Simulation summary

theta-Al2O3 by PET-OMAD-S (machine-learned potential) => mean atomic volume 9.4 Å3/atom; vs lab value: volume = 9.37 Å³/atom (diffraction)
MnS2 (Pa-3), no spin by DFT (LDA) => mean atomic volume 13.0 Å3/atom
VCuCl2F (C2/m), at 3 GPa by DFT (PBEsol) (remark: doubtful: it relaxed to a cell whose proportions differ from the given one's by over 8%) => mean atomic volume 16.0 Å3/atom
BaFeCoAs2 (I-4m2) by PET-OMat-S (machine-learned potential) => mean atomic volume 19.9 Å3/atom
TaSbO5 (I4mm), pressure: 20 GPa by DFT (PBE) => mean atomic volume 15.9 Å3/atom
SiCO4 (P2_1), biaxially strained by +1.6% in the (010) plane by DFT (r2SCAN) => mean atomic volume 10.9 Å3/atom
CoNiSe2 (P-3m1), biaxially strained by +1% in the (0001) plane by DFT (PBEsol) => mean atomic volume 14.5 Å3/atom
SrLaCuO4 (Cmmm), -2.4% biaxial strain in the (001) plane by DFT (r2SCAN) => mean atomic volume 12.8 Å3/atom
Pd3In2PCl (R3m) by DFT (PBEsol) => mean atomic volume 18.6 Å3/atom
SrFe2O3 (Cmmm) by CHGNet 0.3.0 (machine-learned potential) (remark: doubtful: it relaxed to a cell whose proportions differ from the given one's by over 8%) => mean atomic volume 14.5 Å3/atom
Li2O (Pn-3m) by DFT (r2SCAN) => mean atomic volume 11.8 Å3/atom; vs lab value: Li2O (Fm-3m): volume = 8.23 Å³/atom (diffraction)
NbN (P63mc) by DFT (r2SCAN) => mean atomic volume 13.1 Å3/atom; vs lab value: NbN (Fm-3m): volume = 10.50 Å³/atom (diffraction)
ordered Cd0.5Hg0.5S0.5Te0.5 (P3m1), uniaxially strained by +2.4% along [0001] by AM05 => mean atomic volume 29.7 Å3/atom
AlGa2PAs2 (Imm2) by GFN1-xTB (tight binding) => mean atomic volume 22.7 Å3/atom
InGa2As3 (Cm) by GFN1-xTB (tight binding) => mean atomic volume 24.6 Å3/atom
Sn2Si3Ge5 (R3m), -1.5% biaxial strain in the (11-20) plane by DFT (PBE) => mean atomic volume 24.4 Å3/atom